| compound | space group | system | functional | remark | result | experiment |
|---|---|---|---|---|---|---|
| RhCoPtAl3 | P4mm | Rh_Pt (q = 0), simulation box of 24 atoms | DFT (PBE) | - | density of states within about 0.4 eV of the Fermi energy 0.417 states/eV per atom; spin polarisation near the Fermi level 16.33 %; net spin magnetisation per cell 2.858 μ_B; largest atomic spin magnetic moment 0.718 μ_B | - |
| InGa2AlO6 | R3 | neutral Ga vacancy (site 1 of 2), 40-atom cell, from the pure elements | DFT (PBEsol) | - | formation energy E_f 8.83 eV | - |
| B2CSe | R3m | P_Se, 1 in every 7 substituted | AM05 | doubtful: the moment doesn't fit the electron count, so bands are partly filled on this k-mesh | net spin magnetisation per cell 0.556 μ_B; largest atomic spin magnetic moment 0.035 μ_B | - |
| Al3InP4 | P-43m | In_P (q = 0), simulation box of 32 atoms | rev-vdW-DF2 | doubtful: the moment doesn't fit the electron count, so bands are partly filled on this k-mesh | net spin magnetisation per cell 0.845 μ_B; largest atomic spin magnetic moment 0.134 μ_B | - |
| strontium hydride bromide(100) surface | P4/nmm | slab thickness = 12.5 Å | DFT (PBEsol) | - | IP 5.06 eV | - |
| lithium bismuthide(0001) surface | P63/mmc | slab thickness = 16.9 Å | hybrid DFT (HSE06) | - | calculated minimum direct band gap 1.411 eV | - |
| sodium octafluoroprotactinate(V) | I4/mmm | He_i (q = 0), simulation box of 24 atoms | DFT (PBEsol) | - | maximum displacement of a host atom from its unrelaxed position 0.030 angstrom | - |
| portlandite CaH2O2 | - | two-dimensional structure, 3-layer slab | r2SCAN+D3(BJ) | - | cleavage energy E_cl 0.53 J/m^2 | - |
| FeNiPt2 | P4/mmm | - | PET-OMat-S (machine-learned potential) | - | average volume per atom 13.2 Å3/atom | - |
| HfGeTi2O8 | I-4m2 | - | WC | - | hole eff. mass (directional harmonic avg.) 1.891 mₑ | - |
| corundum-type gallium(III) oxide(0001) surface | - | slab thickness = 9.0 Å | DFT-LDA | - | electron affinity 4.40 eV | Ga2O3 (C2/m): electron affinity 4 eV |
| molybdenum diselenide | - | Fe_Mo in a sheet, +0.5% in-plane biaxial strain, 1 in 12 substituted | DFT (PBEsol) | - | net spin magnetisation per cell 2 μ_B; largest atomic spin magnetic moment 1.339 μ_B | - |
| diniobium carbide(11-20) surface | P-3m1 | slab thickness = 12.5 Å | DFT-LDA | doubtful: it includes the strain energy of another functional's geometry | surface energy 3.37 J/m^2 | - |
| NbWS3Se | P3m1 | Nb_Se (q = 0), in-plane strain: +2% biaxial, plane: (0001), cell size: 24 atoms, μ_i = μ_i(pure element) | PBE+D3(BJ) | - | formation energy E_f 2.61 eV | - |
| wurtzite magnesium telluride(11-20) surface | P63mc | slab thickness = 13.8 Å | DFT (PBE) | - | surface energy 0.28 J/m^2 | - |
| Ga3AlP2As2 | Cm | (010) surface, 3.9 Å film | HSE06@PBE | - | electron affinity 3.45 eV | - |
| CrGe2Se3 | Immm | - | DFT (r2SCAN) | - | density of states within about 0.4 eV of the Fermi energy 0.257 states/eV per atom; spin polarisation near the Fermi level 97.97 %; largest atomic spin magnetic moment 3.846 μ_B | - |
| rocksalt scandium bismuthide(001) surface | - | slab thickness = 5.9 Å | PET-OMat-S (machine-learned potential) | - | surface energy 0.44 J/m^2 | - |
| NiCoSi4 | R-3m | Pt_Ni, 1 in every 4 substituted | DFT (PBE) | - | length of lattice vector a 3.841 angstrom; cell length c 18.89 angstrom; mean dopant–neighbour distance over the 8 closest atoms 2.467 angstrom; relative variation of the volume per atom 3.212 % | - |
| magnesium germanium nitride(11-20) surface | P3m1 | slab thickness = 11.2 Å | SCAN | doubtful: it includes the strain energy of another functional's geometry | surface energy 1.26 J/m^2 | - |
| Ag2PdO2(100) surface | Immm | slab thickness = 9.2 Å | PBE+D2 | - | calculated energy band gap 0.00 eV | - |
| Pt2Ni2GeSi(11-20) surface | P3m1 | slab thickness = 7.8 Å | DFT (PBEsol) | - | workfunction 4.98 eV | - |
| yttrium niobate(001) surface | P2/c | slab thickness = 10.6 Å | MACE-MPA-0 (machine-learned potential) | - | surface energy 0.83 J/m^2 | - |
| orthorhombic palladium disulfide | Pbca | - | r2SCAN+rVV10 | - | average volume per atom 19.0 Å3/atom | volume 18.99 Å³/atom (diffraction) |
| YScAlN3 | Pm | neutral Al vacancy (6-fold site), 24-atom cell | optB88-vdW | doubtful: the moment doesn't fit the electron count, so bands are partly filled on this k-mesh | net spin magnetisation per cell 2.249 μ_B; largest atomic spin magnetic moment 0.364 μ_B | - |
| vanadium tetrafluoride | - | O_F (1-fold site) in a sheet, doped with 6.25% oxygen | PW91 | - | IP 7.46 eV | - |
| ScAl3O6 | R3 | F substituting for O (site 1 of 2), 1 in 24 | DFT (PBE) | - | net spin magnetisation per cell 0.926 μ_B; largest atomic spin magnetic moment 0.257 μ_B | - |
| NaO2 | Pnnm | (010) surface, 5.6 Å film | DFT (PBEsol) | - | density of states within about 0.2 eV of the Fermi energy 1.179 states/eV per atom | - |
| CuZnAl4 | I422 | Li substituting for Cu, 1 in 4 | DFT (PBE) | - | ΔE_sub 0.40 eV | - |
| IrO2 | Pa-3 | (110) surface, 8.6 Å film | DFT (r2SCAN) | - | calculated energy band gap 0.00 eV | bulk IrO2 (rutile, P42/mnm): band gap 0 eV (metallic, no gap) |
| L21 MnNi2Al(110) surface | - | slab thickness = 4.0 Å | DFT (PBEsol) | - | net magnetic moment μ 1.10 μ_B/atom | - |
| LuYO2F2 | R3m | Se substituting for F (next to 3 F, 1 Lu, 3 O and 3 Y), 1 in 8 | DFT (PBEsol) | - | net spin magnetisation per cell 1 μ_B; largest atomic spin magnetic moment 0.555 μ_B | - |